crystal; symmetry; case; theory; remark; result; experimental value
L11 PtCo; -; -4.5% uniaxial deformation along [0001]; DFT-PBE; -; net magnetic moment 1.1 μB/atom; unstrained PtCo (L1_0, P4/mmm): saturation moment per atom = 0.95 μB (sample only partially ordered, neutron diffraction)
Ti3Ca2BaO9; Cmmm, orthorhombic; -; DFT-PBE; -; bulk modulus 169 GPa; -
TiZrPb2O6; Pmm2, orthorhombic; -; DFT-PBE; doubtful; mean electron effective mass 1.03 m_e; -
VTa3O10; Pm, monoclinic; -; PET-OMAD-S+D3(BJ) (machine-learned potential); -; lowest optical phonon at the zone centre (negative if imaginary) -560.1 cm⁻¹; -
AlSc2Y2N5; Cm, monoclinic; [100] axis strained by -3.6%, remaining dimensions unchanged; DFT-PBEsol; -; "mean distance to the nearest neighbour 2.109 Å; shortest distance from Al to its first shell of neighbours 1.998 Å; longest distance from Al to its first shell of neighbours 2.312 Å"; -
CoFeB2; P21/m, monoclinic; -; DFT-PBE; -; "density of states within about 0.2 eV of the Fermi level 0.647 states/eV per atom; spin polarisation near the Fermi level -67.45 %; largest spin moment on one atom 1.024 μB"; -
ordered Cd0.25Zn0.75S; P-43m, cubic; -; DFT-PBEsol; -; elastic constant C44 39.72 GPa; -
HfTiO4; Cm; -1% uniaxial strain along [010]; DFT-PBE; -; computed band gap 3.1 eV; HfTiO4 (orthorhombic, Pbcn): optical gap = 3.42 eV (nanostructure, nanocrystalline sputtered film, allowed indirect transition, optical transmission)
Ag2RbI3; Cmcm, orthorhombic; -; DFT-PBEsol; -; formation energy -0.8 eV/atom; -
CaF2-type CoSi2; -; biaxially strained by +2% in the (001) plane, cell otherwise fixed; DFT (LDA); -; "density of states within about 0.2 eV of the Fermi level 0.348 states/eV per atom; mean Fermi velocity 7.430 10⁵ m/s; energy relative to the unstrained cell 12.90 meV/atom; mean in-plane stress, positive in tension 7.987 GPa"; -
ordered Ta0.25Nb0.75N; Pmm2, orthorhombic; -; DFT-PBEsol; -; volume 11 Å³/atom; -
CuThKS3; Cmcm, orthorhombic; -; DFT (r2SCAN); -; "lattice constant a 4.084 Å; lattice constant b 13.93 Å; lattice constant c 10.60 Å; density 4.749 g/cm³; mean distance to the nearest neighbour 2.565 Å"; a = 4.076, b = 13.846, c = 10.528 Å (single crystal, single-crystal X-ray diffraction, on the paper's own axes)
Ni4WTi; C2/m, monoclinic; (010) plane strained biaxially by -1%; DFT-PBE; -; "density of states within about 0.2 eV of the Fermi level 0.628 states/eV per atom; energy relative to the unstrained cell 2.325 meV/atom; mean in-plane stress, positive in tension -2.761 GPa"; -
Sn3Ge3N8; Pm; -2% biaxial strain in the (001) plane; DFT-PBEsol; -; computed band gap 0.8 eV; -
SnMg2SiN4; I-4, tetragonal; (001) plane strained biaxially by -2%; SevenNet-l3i5 (machine-learned potential); -; "energy relative to the unstrained cell 5.322 meV/atom; mean in-plane stress, positive in tension -3.495 GPa"; -
A15 GaNb3; -; -; TPSS; -; computed band gap 0.0 eV; band gap = 0 eV (A15, a metal, no gap)
RuHfC; P-62m, hexagonal; -; DFT-PBE; -; volume 13 Å³/atom; -
Pb4C3Ge; P3m1, trigonal; -; r2SCAN+rVV10+SOC; doubtful: it includes the strain energy of another functional's geometry; formation energy 1.3 eV/atom; -
HgPb2H6; I4/mmm, tetragonal; -; DFT (LDA); -; volume 12 Å³/atom; -
TiZr6HfN8; P2/m, monoclinic; -3% uniaxial deformation along [010]; SevenNet-l3i5 (machine-learned potential); -; "energy relative to the unstrained cell 10.39 meV/atom; uniaxial stress, positive in tension -9.462 GPa"; -
GeBiSbSe4; R3m, rhombohedral; -; SCAN; doubtful: it includes the strain energy of another functional's geometry; formation energy -0.2 eV/atom; -
TiZrHfS6; P3m1, trigonal; -; DFT-PBE; -; formation energy -1.1 eV/atom; -
VHfCN; R3m; -; MACE-MPA-0 (machine-learned potential); -; volume 11 Å³/atom; -
YScAlN3; P3m1; -; r2SCANh; -; computed band gap 1.4 eV; -
Tb2Pt3Ni4In16; Cmmm; -; DFT-PBE; -; volume 21 Å³/atom; -
Al2CdO4; Fd-3m, cubic; keeping the CdGa2O4 lattice; LAK; -; mean electron effective mass 0.31 m_e; -
W2NbTaS4Se4; P-6m2, hexagonal; -; LDA (VWN); -; computed band gap 0.0 eV; -
Ga4P2AsSb; Pmm2, orthorhombic; -; GFN1-xTB (tight binding); without LO-TO splitting; highest zone-center phonon frequency 313 cm-1; -
Ti2SrBaO6; P4/mmm, tetragonal; +1% uniaxial deformation along [001]; DFT-PBEsol; -; computed band gap 1.7 eV; Ti2SrBaO6 (alloy, Pm-3m): band gap = 3.46 eV (film, optical absorption edge)
CdZn2HgSe2Te2; Cmm2; +6.75% shear strain between [010] and [100]; DFT (r2SCAN); -; computed band gap 0.5 eV; -
purple plague (AuAl2); Fm-3m; at 1.5 GPa; EAM (force field); -; volume 19 Å³/atom; AuAl2 (Fm-3m) at ambient pressure: volume = 18.00 Å³/atom (diffraction)
SnZn4GeSi2N8; P1, triclinic; -1% uniaxial deformation along [100]; DFT-PBE; -; volume 12 Å³/atom; -